Calculated properties

Compound & Space group & System & Functional & Result & measured \\
\hline
TaMo3C4 & Cmmm & on the lattice of TaNb3C4 & DFT-PBEsol & DOS within ~0.2 eV of E$_{F}$ 0.600 states/eV per atom & - \\
Cd$_{2}$PtZn & P4/mmm & -3.6% equibiaxial strain in (001) & rSCAN & DOS within ~0.2 eV of E$_{F}$ 0.330 states/eV per atom & - \\
SbGaAs$_{2}$ & P3m1 & - & DFT-PBE & DOS within ~0.2 eV of E$_{F}$ 0.165 states/eV per atom; Fermi velocity averaged over the Fermi surface 5.605 10⁵ m/s & - \\
bcc Li & - & - & DFT-PBEsol & DOS within ~0.2 eV of E$_{F}$ 0.484 states/eV per atom; Fermi velocity averaged over the Fermi surface 8.342 10⁵ m/s; G$_{Hill}$ 4.32 GPa; VRH Young's modulus 11.72 GPa; second-order elastic constant C$_{11}$ 14.60 GPa; second-order elastic constant C$_{12}$ 12.99 GPa & shear modulus = 2.83 GPa (acoustic pulse-echo), Young's modulus = 10.7 GPa (298 K, Hill average of elastic constants measured by nanoindentation), C11 = 13.5 GPa (bcc, 298 K), C12 = 11.44 GPa (bcc, single crystal, 298 K) \\